C (space group Fd-3m) was studied in LDA (remark: without LO-TO splitting), where its ω_max(Γ) equals 1325 cm^-1. As measured, C (Fd-3m) has a highest zone-centre phonon of 1332 cm⁻¹ (diamond, single crystal, Raman).
Within PBE, MgGeN2 (space group R3m) (remark: without LO-TO splitting) is found to have an ω_max(Γ) of 794 cm^-1.
Within Tersoff (force field), wurtzite GaN (space group P63mc) (remark: without LO-TO splitting) is found to have an ω_max(Γ) of 788 cm^-1. In experiments on it, the highest zone-centre phonon is 692 cm⁻¹ (300 K, inelastic x-ray scattering).
Within PET-OMat-S (machine-learned potential), Hg4Se3S (space group P-43m, no. 215) (remark: without LO-TO splitting) is found to have an ω_max(Γ) of 213 cm^-1.
Within PBE, NbBi (space group I41md, no. 109) (+0.8% biaxial strain in the (001) plane) (remark: without LO-TO splitting) is found to have an ω_max(Γ) of 197 cm^-1.
InN (space group F-43m, no. 216) (+3% biaxial strain in the (111) plane) was studied in PBEsol (remark: without LO-TO splitting), where its ω_max(Γ) equals 434 cm^-1. When InN (F-43m) is measured, the highest zone-centre phonon is 457 cm⁻¹ (film, Raman scattering).
MgZnO2 (space group P3m1) was studied in PBE (remark: without LO-TO splitting), where its ω_max(Γ) equals 516 cm^-1.
L10 PdZn (space group P4/mmm, no. 123) (+1.6% uniaxial strain along [001], other dimensions held) was studied in PBEsol (remark: without LO-TO splitting), where its ω_max(Γ) equals 207 cm^-1.
GaAlSb2 (space group P3m1, no. 156) was studied in PBEsol (remark: without LO-TO splitting), where its ω_max(Γ) equals 314 cm^-1.
HfTiO4 (space group Pc, no. 7) (-1.6% biaxial strain in the (001) plane) was studied in PET-OMat-S (machine-learned potential) (remark: without LO-TO splitting), where its ω_max(Γ) equals 777 cm^-1.
TiTaNb2N4 (space group P3m1) was studied in PBEsol (remark: without LO-TO splitting), where its ω_max(Γ) equals 680 cm^-1.
Na2SnPbI6 (space group P4/mmm, no. 123) was studied in PET-MAD-S 1.6 (machine-learned potential) (remark: without LO-TO splitting), where its ω_max(Γ) equals 129 cm^-1.